Calculated properties

When a two-dimensional structure of WMoS$_{2}$Te$_{2}$ (+3% biaxial strain in its plane) is calculated with r²SCAN, the ionization potential (IP) is 5.29 eV.
We ran GGA-PBE on AuBSi (P6$_{3}$/mmc) (remark: doubtful: it includes the strain energy of another functional's geometry) and found that its E$_{f}$ is 0.48 eV atom⁻¹.
When In$_{2}$AlGaMg$_{2}$O$_{8}$ (Pm) is calculated with MS2, the computed bandgap is 2.36 eV.
We ran LDA on Cd$_{4}$S$_{2}$SeTe (Pmm2) and found that its density of states N(E) averaged over approximately E$_{F}$ ± 0.2 eV is 0.169 states/eV per atom.
We ran LAK on Mg$_{5}$S$_{4}$Se (R3m) and found that its reciprocal of the direction-averaged inverse hole effective mass is 0.787 mₑ.
When SrSc2PbO6 (P4/mmm) is calculated with PW91, the density of states N(E) averaged over approximately E$_{F}$ ± 0.2 eV is 0.979 states/eV per atom.
When SnPtS4 (C2/m) (+3% biaxial strain in the (001) plane, other dimensions held) is calculated with PET-MAD-S 1.6+D3(BJ) (machine-learned potential), the ΔE vs. the undeformed cell is 14.54 meV atom⁻¹ and the mean in-plane stress σ$_{∥}$ (positive = tensile) is 3.410 GPa.
When CuCo$_{2}$InO$_{4}$ (copper cobalt indium oxide) (C2/m) (-1% biaxial strain in the (001) plane) is calculated with PET-OMat-S (machine-learned potential), the atomic volume is 10.9 Å³/atom.
We ran WC on NiSi$_{2}$ (nickel silicide) (I4/mmm) and found that its DOS at the Fermi level is 0.565 states/eV per atom and its average v$_{F}$ is 6.322 10⁵ m/s.
When calcite-type NaNO$_{3}$ (+0.75% shear strain between [0001] and [11-20]) is calculated with HSE06@PBE, the computed lowest direct band-gap energy E$_{dir}$ is 5.501 eV.
We ran GFN1-xTB (tight binding) on Rh (Fm-3m) (at 15 GPa) and found that its atomic volume is 13.3 Å³/atom. Experimentally, Rh (Fm-3m) at ambient pressure has a volume of 13.75 Å³/atom (diffraction).
We ran LAK on MnFe$_{2}$CoGe$_{2}$ (manganese iron cobalt germanide) (P3m1) and found that its density of states N(E) averaged over approximately E$_{F}$ ± 0.2 eV is 0.548 states/eV per atom, its DOS spin polarization near E$_{F}$ is -17.92 % and its maximum site-projected spin moment is 3.122 μ_B.
When TaW4Mo3 (Cmmm) (-1% uniaxial strain along [010]) is calculated with GGA-PBEsol, the density of states N(E) averaged over approximately E$_{F}$ ± 0.2 eV is 0.463 states/eV per atom, the ΔE vs. the undeformed cell is 1.745 meV atom⁻¹ and the uniaxial normal stress (compression negative) is -3.500 GPa.
When the Zr-V-W-Mo compound Zr$_{2}$V$_{2}$WMo (C2/m) is calculated with GGA-PBE, the cell length a is 9.088 Å, the cell length b is 5.338 Å, the c-axis length is 5.278 Å, the ρ$_{calc}$ is 8.905 g/cc, the mean nearest-neighbour (NN) spacing is 2.784 Å and the lattice angle β of the conventional cell is 124.7 deg.
We ran vdW-DF2 on Mn2NiCd (P4/mmm) (on the lattice of Mn2NiAg) and found that its density of states N(E) averaged over approximately E$_{F}$ ± 0.2 eV is 0.874 states/eV per atom, its average v$_{F}$ is 3.141 10⁵ m/s, its DOS spin polarization near E$_{F}$ is -63.19 % and its maximum site-projected spin moment is 3.514 μ_B.
When the Ta-Nb-Co compound Ta$_{3}$NbCo$_{8}$ (R3m) (+1.5% biaxial strain in the (0001) plane) is calculated with GGA-PBE, the density of states N(E) averaged over approximately E$_{F}$ ± 0.4 eV is 1.522 states/eV per atom, the DOS spin polarization near E$_{F}$ is -11.89 %, the maximum site-projected spin moment is 0.487 μ_B, the ΔE vs. the undeformed cell is 7.606 meV atom⁻¹ and the mean in-plane stress σ$_{∥}$ (positive = tensile) is 6.432 GPa.
When the In-Au-Ni-Sn compound InAuNiSn (P3m1) is calculated with r²SCAN, the atomic volume is 19.6 Å³/atom.
When GeSn$_{2}$N$_{4}$ (P2$_{1}$/m) (+2% uniaxial strain along [001], other dimensions held) is calculated with HSE06@PBE, the computed lowest direct band-gap energy E$_{dir}$ is 1.631 eV.
When In$_{5}$P$_{2}$Sb$_{3}$ (Imm2) (-1% uniaxial strain along [010]) is calculated with LDA, the ΔE vs. the undeformed cell is 0.685 meV atom⁻¹ and the uniaxial normal stress (compression negative) is -0.734 GPa.
We ran r2SCAN+rVV10 on PbMnI4 (R-3m) and found that its magnetic moment is 0.83 μB/atom.
When L21 AuAgZn$_{2}$ (on the lattice of AuCuZn2) is calculated with GGA-PBE, the mean nearest-neighbour (NN) spacing is 2.676 Å and the mean bond length between the Ag site and its 8 nearest neighbours is 2.676 Å.
When Cu$_{2}$ZnSnS$_{4}$ (copper zinc tin sulfide) (I-4) is calculated with GGA-PBE, the computed bandgap is 0.21 eV.
We ran GGA-PBEsol on Ga2AlSb3 (I-4m2) and found that its reciprocal of the direction-averaged inverse hole effective mass is 0.067 mₑ, its shear modulus (VRH average) is 30.58 GPa, its Hill-averaged Young's modulus is 76.81 GPa, its elastic tensor component C$_{11}$ is 98.68 GPa and its elastic tensor component C$_{12}$ is 20.52 GPa.
When ZrTi2O6 (C2) (+0.75% biaxial strain in the (100) plane) is calculated with GGA-PBEsol, the atomic volume is 21.3 Å³/atom.
We ran MACE-MPA-0 (machine-learned potential) on SrPbZr$_{2}$O$_{6}$ (strontium lead zirconium oxide) (I-42m) (+3% biaxial strain in the (001) plane, other dimensions held) (remark: without LO-TO splitting) and found that its top zone-centre optical mode is 716 1/cm.
When Pt$_{3}$PdGeSi$_{3}$ (Pm) (+1% uniaxial strain along [010]) is calculated with GGA-PBEsol, the density of states N(E) averaged over approximately E$_{F}$ ± 0.2 eV is 0.240 states/eV per atom, the ΔE vs. the undeformed cell is 0.599 meV atom⁻¹ and the uniaxial normal stress (compression negative) is 1.320 GPa.
We ran GGA-PBEsol on InGaO$_{3}$ (indium gallium oxide) (Cm) (+1.5% uniaxial strain along [010]) and found that its computed bandgap is 1.41 eV. Experiment gives unstrained InGaO3 (β-Ga2O3 type, C2/m) a band gap of 3.3 eV (approximate).
We ran mBJ on Li$_{8}$HfO$_{6}$ (lithium hafnium oxide) (R-3) and found that its computed bandgap is 7.20 eV.
When InAlPAs (Pmm2) (+1.8% shear strain between [100] and [010]) is calculated with GGA-PBEsol, the mean nearest-neighbour (NN) spacing is 2.485 Å, the distance from phosphorus to the closest atom in its first coordination shell is 2.400 Å and the longest P bond length in the first coordination shell is 2.539 Å.
When a two-dimensional structure of La$_{2}$GeBr$_{2}$ (+0.8% biaxial strain in its plane) is calculated with LDA, the ΔE vs. the undeformed cell is 0.847 meV atom⁻¹ and the average in-plane stress σ$_{2D}$ (+ tensile, − compressive) is 0.593 N/m.
When the Y-Pb compound YPb$_{3}$ (Pm-3m) is calculated with GGA-PBE, the atomic volume is 29.2 Å³/atom. When YPb3 (Pm-3m) is measured, the volume is 27.89 Å³/atom (diffraction).
When the Ir-Ag-Cu compound IrAgCu (Imm2) (at 3 GPa) is calculated with rSCAN, the atomic volume is 14.3 Å³/atom.